DFT results

## FeCo2Ir (Fm-3m)
r2SCAN results
average volume per atom: 12 A^3/atom

## orthorhombic strontium hexafluorosilicate (Cmc2$_{1}$), start: r²SCAN
GW (G0W0 from r2SCAN) results
calculated bandgap energy: 12.8 eV

## monoclinic Fe2 H1 O4 (C2/m)
r2SCAN+U results
calculated density: 4.67 g/cm^3
electronic density of states at the Fermi level N(E$_{F}$): 0.096 per eV per atom

## trigonal Pm2 S1 (P$\bar{3}$m1)
r2SCAN+rVV10 results
remark: 4f moments left out
net magnetic moment μ: 0.0 Bohr magnetons per atom

## monoclinic O8 Ta2 Zn3 (C2/c)
DD-r2SCANH with spin-orbit coupling results
calculated bandgap energy: 6.5 eV
experimental value: band gap = 4.5 eV (powder, UV-Vis diffuse reflectance)

## tetragonal Ba2 Cd1 O2 S2 Zn1 (I$\bar{4}$m2)
r2SCAN results
O p-orbital contribution to the top of the valence band: 79 %

## rhombohedral N3 Ti7 (R3m)
r2SCAN results
calculated density: 4.86 g/cm^3
atomization energy per atom: 5.97 eV per atom
electronic density of states at the Fermi level N(E$_{F}$): 0.80 per eV per atom

## triclinic Cr6 Cu3 Na4 S12 (P1)
r2SCAN+rVV10 results
heat of formation: -1.0 eV per atom